DFT results

Crystal & Space group & System & observed & Theory & Remark & IP [eV] \\
\hline
(0001) beta-germanium(IV) nitride surface & - & d_slab = 6.2 Å & - & HSE06 & - & 7.01 \\
CdP4 & P21/c & (010) surface, 7.7 Å film & - & PBEsol & doubtful: the cells may differ in a second way, such as a distortion that only some of them made, so their differences needn't come from the stated change & 4.78 \\
GaAl2As3 & - & (100) film, about 8 Å thick ({110} on the underlying cubic axes), with P for the outermost As & - & PBEsol & - & 5.29 \\
(112̄0) rhombohedral Ag1 F4 La1 surface & R3̄m, #166 & d_slab = 4.1 Å & - & HSE06@PBE & - & 8.06 \\
(112̄0) trigonal Cd2 S1 Se1 surface & P3m1, #156 & d_slab = 8.4 Å & - & PBEsol & - & 5.98 \\
(112̄0) rhombohedral Al1 N4 Y3 surface & R3̄m, #166 & d_slab = 5.0 Å & - & PBE & - & 3.06 \\
CaF2 & - & (010) film, about 8 Å thick, with H for the outermost F & - & PBE0@PBE & - & 6.58 \\
hexagonal As1 Hg3 I1 Se4 & P6₃mc, #186 & sheet, 2-layer-thick film & - & PBE+D3(BJ) & doubtful & 5.29 \\
β-gallium(II) sulfide & P6₃/mmc, #194 & sheet, 1L & GaS (P63/mmc): ionisation energy 6.5 eV (ultraviolet photoemission in ultrahigh vacuum) & r2SCAN+D3(BJ)-ATM & - & 6.47 \\
(112̄0) trigonal Ga1 In1 P2 surface & P3m1, #156 & d_slab = 8.0 Å & - & revPBE+D3(BJ) & - & 5.34 \\
Hf3 S2 Se4 Te2 Zr1 & - & sheet & - & r2SCAN & - & 5.31 \\
(110) rutile stannic oxide surface & P4₂/mnm, #136 & d_slab = 13.5 Å & SnO2 (rutile, P42/mnm): ionisation energy 8.5 eV & HSE06@PBE & - & 8.87 \\
(100) monoclinic Br2 Cl3 Na5 surface & C2/m, #12 & d_slab = 9.1 Å & - & PBEsol & - & 6.40 \\
(112̄0) trigonal magnesium phosphide surface & P3̄m1, #164 & d_slab = 12.4 Å & - & HSEsol & - & 4.71 \\
hexagonal Mo1 S1 Se1 & P6₃mc, #186 & sheet, 2-layer-thick film & - & PBE+D3(BJ) & doubtful & 4.46 \\
rhombohedral Hf1 Se6 Zr2 & R3̄, #148 & sheet, 2-layer-thick film & - & PBE & - & 5.70 \\